DFT results

We ran DFT (LDA) on CuPdCo$_2$O$_4$ (space group P2/m, no. 10) (remark: doubtful: it includes the strain energy of another functional's geometry) and found that its heat of formation is -1.14 eV atom⁻¹.
When Co$_2$AlGa$_2$ (space group P-3m1, no. 164) is calculated with r2SCAN+rVV10, the cell volume per atom is 13.2 A^3/atom.
When K2ZnS2 (space group Ibam) is calculated with DFT (r2SCAN), the heat of formation is -1.27 eV atom⁻¹.
When Ni$_3$In (space group P6$_3$/mmc, no. 194) (under 16 GPa pressure) is calculated with BEEF-vdW, the calculated energy band gap is 0.00 eV. Experimentally, Ni3In (P63/mmc) at ambient pressure has a band gap of 0 eV (a metal, no gap).
When monoclinic NaNiO$_2$ ((001)-plane biaxial strain: +1.5%, cell clamped out of plane) is calculated with LDA+U, the magnetic moment is 0.25 μB/atom.
When bcc Fe (space group Im-3m, no. 229) (-1.6% uniaxial deformation along [111]) is calculated with DFT (LDA), the electronic density of states near the Fermi level (within about 0.2 eV) is 0.984 states/eV per atom, the mean carrier speed at the Fermi energy is 4.271 10⁵ m/s, the spin polarization near E$_F$ is 35.48 %, the largest local spin magnetic moment μ$_{spin}$ is 2.003 Bohr magnetons, the E$_{MAE}$ (easy axis > 0) is -0.009 meV per atom and the magnetocrystalline anisotropy energy per unit volume (positive values favor an easy axis) is -0.135 MJ/m³. Experiment gives unstrained Fe (Im-3m) a magnetic anisotropy constant of 0.048 MJ/m³ (298 K). Experiment gives unstrained Fe (bcc, Im-3m) an ordered moment of 2.2 μB (for Fe, 0 K, neutron diffraction).
We ran PET-OMat-S (machine-learned potential) on Ba$_2$In$_7$Sn (space group P-4m2, no. 115) (under 0.5 GPa pressure) and found that its cell volume per atom is 31.2 A^3/atom.
We ran DFT (PBEsol) on TcPdO4 (space group P21/c) (+3% biaxial strain in the (001) plane) (remark: doubtful: two programs disagree under PBEsol) and found that its strain energy per atom is 12.99 meV per atom.
When Hf$_2$Sn$_2$S$_5$Se$_3$ (space group Pm, no. 6) is calculated with HSE06+D3, the mean distance d$_{avg}$ of the 6 nearest atoms from the Sn site is 2.616 angstrom.
When ordered SrSe$_{0.25}$Te$_{0.75}$ (space group Cmmm, no. 65) (+1.2% uniaxial deformation along [100]) is calculated with GLLB-SC, the hole effective mass m$_h$* harmonically averaged over directions is 0.492 m_0.
When BaSn$_2$Te$_3$ (space group P-3m1, no. 164) is calculated with DFT (LDA), the calculated minimum vertical band gap is 0.604 eV.
When TiMo$_4$In (space group F-43m, no. 216) (lattice fixed to that of TiFe$_4$In) is calculated with DFT (r2SCAN), the electronic density of states near the Fermi level (within about 0.2 eV) is 0.676 states/eV per atom, the Voigt–Reuss–Hill shear modulus is 128.9 GPa, the isotropic Young's modulus in the Voigt–Reuss–Hill (VRH) scheme is 351.6 GPa, the c$_{11}$ is 568.3 GPa, the c$_{12}$ is 359.7 GPa and the c$_{44}$ is 148.6 GPa.
When ordered Sn$_{0.1}$Ge$_{0.1}$Si$_{0.8}$ (space group Imm2, no. 44) (+2% uniaxial deformation along [001]) is calculated with hybrid DFT (HSE06), the calculated energy band gap is 0.79 eV.
When IrNi (space group I41/amd) is calculated with HISS, the cell volume per atom is 12.1 A^3/atom.
When Fr$_3$CuAg$_2$As$_2$ (space group C2/m, no. 12) is calculated with DFT (PBEsol), the lowest ω$_{opt}$(Γ) (< 0 if imaginary) is 29.56 cm-1.
We ran PBEsol+D3(BJ) on Al$_5$BNP$_3$As$_2$ (space group Pm, no. 6) and found that its heat of formation is -0.40 eV atom⁻¹.